Calculated properties

PtNiO4 (P2/m) by r2SCAN+D3(BJ) => calculated density 8.203 g cm⁻³, mean distance to the closest neighbouring atom 1.903 Å, cell parameter a 4.260 Å, unit-cell parameter b 2.954 Å, lattice constant c 5.113 Å, interaxial angle β in the conventional cell 90.52 degrees
CuAg (P-6m2, no. 187) by DFT (r2SCAN) => calculated density 9.760 g cm⁻³, mean distance to the closest neighbouring atom 2.713 Å, cell parameter a 2.773 Å, lattice constant c 4.381 Å, mean bond length between the Cu site and its 12 nearest neighbours 2.743 Å [measured: CuAg (amorphous): density = 9.75 g/cm³ (metallic glass)]
PtCdAg2 (P-6m2, no. 187) by DFT (r2SCAN) => calculated density 12.62 g cm⁻³, mean distance to the closest neighbouring atom 2.865 Å, cell parameter a 2.878 Å, lattice constant c 9.598 Å, mean bond length between the Cd site and its 12 nearest neighbours 2.927 Å
MgSiN2 (Cm, no. 8) by DFT (r2SCAN) => calculated density 3.142 g cm⁻³, mean distance to the closest neighbouring atom 1.796 Å, cell parameter a 10.12 Å, unit-cell parameter b 3.017 Å, lattice constant c 5.624 Å, interaxial angle β in the conventional cell 98.34 degrees [measured: MgSiN2 (Pna21): density = 3140 kg/m³ (ceramic, 300 K)]
TiV2Sn (Ama2) by DFT (r2SCAN) => calculated density 6.993 g cm⁻³, mean distance to the closest neighbouring atom 2.580 Å, cell parameter a 5.038 Å, unit-cell parameter b 6.944 Å, lattice constant c 7.288 Å, mean bond length between the V site and its 14 nearest neighbours 2.925 Å
MnMoAl (P4/nmm, no. 129) by DFT (PBEsol) => calculated density 7.399 g cm⁻³, mean distance to the closest neighbouring atom 2.525 Å, cell parameter a 2.999 Å, lattice constant c 8.877 Å, mean bond length between the Mo site and its 14 nearest neighbours 2.804 Å
MoW5Pt2 (C2/m, no. 12) by DFT (r2SCAN) => calculated density 18.56 g cm⁻³, mean distance to the closest neighbouring atom 2.687 Å, cell parameter a 5.398 Å, unit-cell parameter b 8.374 Å, lattice constant c 5.609 Å, interaxial angle β in the conventional cell 97.26 degrees
sulvanite-type Cu3VTe4 (P-43m, no. 215) by DFT (r2SCAN) => calculated density 6.064 g cm⁻³, mean distance to the closest neighbouring atom 2.559 Å, cell parameter a 5.905 Å, mean bond length between the Cu site and its 4 nearest neighbours 2.558 Å [measured: a = 5.859 Å (powder)]
half-Heusler TiCoSb (F-43m), -0.75% biaxial strain in the (001) plane by DFT (PBEsol) => calculated density 7.790 g cm⁻³, mean distance to the closest neighbouring atom 2.511 Å, shortest Ti–neighbor distance in the first coordination shell 2.511 Å, longest Ti–neighbour distance in the first coordination sphere 2.511 Å, strain along the (001) plane normal 0.495 %
LaAgSb2 (P4/nmm, no. 129) by DFT (r2SCAN) => calculated density 7.568 g cm⁻³, mean distance to the closest neighbouring atom 3.040 Å, cell parameter a 4.403 Å, lattice constant c 11.10 Å, mean bond length between the Ag site and its 4 nearest neighbours 2.880 Å [measured: a = 4.394, c = 10.868 Å (tetragonal layered, single crystal, 240 K, single-crystal X-ray diffraction)]
Ba2AuN (R-3m, no. 166) by DFT (r2SCAN) => calculated density 7.151 g cm⁻³, mean distance to the closest neighbouring atom 2.933 Å, cell parameter a 4.064 Å, lattice constant c 23.65 Å, mean bond length between the Ba site and its 3 nearest neighbours 2.779 Å
TaFeCoPb (F-43m) by DFT (r2SCAN) => calculated density 13.89 g cm⁻³, mean distance to the closest neighbouring atom 2.693 Å, cell parameter a 6.219 Å, mean bond length between the Ta site and its 8 nearest neighbours 2.693 Å
TiNbPtAl3 (Amm2) by DFT (r2SCAN) => calculated density 7.394 g cm⁻³, mean distance to the closest neighbouring atom 2.694 Å, cell parameter a 4.039 Å, unit-cell parameter b 3.821 Å, lattice constant c 12.13 Å, mean bond length between the Nb site and its 12 nearest neighbours 2.849 Å
LiZnSbO4 (I-4, no. 82) by hybrid DFT (HSE06) => calculated density 4.323 g cm⁻³, mean distance to the closest neighbouring atom 1.907 Å, cell parameter a 4.705 Å, lattice constant c 8.956 Å, mean bond length between the Sb site and its 4 nearest neighbours 1.874 Å
Ti2SiGe3 (P3m1, no. 156) by DFT (r2SCAN) => calculated density 3.989 g cm⁻³, mean distance to the closest neighbouring atom 2.473 Å, cell parameter a 3.981 Å, lattice constant c 10.37 Å, mean bond length between the Ti site and its 4 nearest neighbours 2.519 Å
Y3PTe2 (P-3m1, no. 164) by DFT (r2SCAN) => calculated density 5.648 g cm⁻³, mean distance to the closest neighbouring atom 2.937 Å, cell parameter a 4.189 Å, lattice constant c 10.70 Å, mean bond length between the Te site and its 6 nearest neighbours 3.113 Å
rock-salt NaCl (Fm-3m, no. 225), (110) biaxial strain, ε = +2.4% by DFT (r2SCAN) => calculated density 2.157 g cm⁻³, mean distance to the closest neighbouring atom 2.806 Å, shortest Cl–neighbor distance in the first coordination shell 2.806 Å, longest Cl–neighbour distance in the first coordination sphere 2.860 Å, strain along the (110) plane normal -1.526 % [measured: unstrained NaCl (halite, Fm-3m): density = 2.2 g/cm³]
SnO2 (C2/m) by DFT (r2SCAN) => calculated density 6.534 g cm⁻³, mean distance to the closest neighbouring atom 2.056 Å, cell parameter a 14.88 Å, unit-cell parameter b 3.196 Å, lattice constant c 4.840 Å, interaxial angle β in the conventional cell 93.22 degrees [measured: SnO2 (cassiterite, P42/mnm): density = 6.95 g/cm³ (single crystal)]
ZrPb3O8 (C222) by DFT (r2SCAN) => calculated density 7.454 g cm⁻³, mean distance to the closest neighbouring atom 2.121 Å, cell parameter a 5.825 Å, unit-cell parameter b 11.04 Å, lattice constant c 5.827 Å, mean bond length at the Pb site for 6-fold coordination 2.172 Å
ScAuSe2 (R-3m, no. 166) by hybrid DFT (HSE06) => calculated density 6.282 g cm⁻³, mean distance to the closest neighbouring atom 2.484 Å, cell parameter a 3.989 Å, lattice constant c 23.01 Å, mean bond length between the Se site and its 4 nearest neighbours 2.634 Å
Sr3VO4 (P2/c, no. 13) by hybrid DFT (HSE06) => calculated density 5.207 g cm⁻³, mean distance to the closest neighbouring atom 2.374 Å, cell parameter a 6.022 Å, unit-cell parameter b 7.016 Å, lattice constant c 6.052 Å, interaxial angle β in the conventional cell 109.6 degrees
Nb2Ni3RhAl6 (I4mm) by DFT (r2SCAN) => calculated density 6.362 g cm⁻³, mean distance to the closest neighbouring atom 2.551 Å, cell parameter a 4.089 Å, lattice constant c 19.57 Å, mean bond length at the Ni site for 8-fold coordination 2.496 Å, mean bond length at the Rh site for 8-fold coordination 2.526 Å
Pt5Mg (P4/mmm, no. 123) by DFT (r2SCAN) => calculated density 18.06 g cm⁻³, mean distance to the closest neighbouring atom 2.769 Å, cell parameter a 2.784 Å, lattice constant c 11.86 Å, mean bond length between the Mg site and its 12 nearest neighbours 2.765 Å
ScZr3N (Pm-3m, no. 221) by DFT (r2SCAN) => calculated density 5.799 g cm⁻³, mean distance to the closest neighbouring atom 2.473 Å, cell parameter a 4.567 Å, mean bond length between the N site and its 6 nearest neighbours 2.283 Å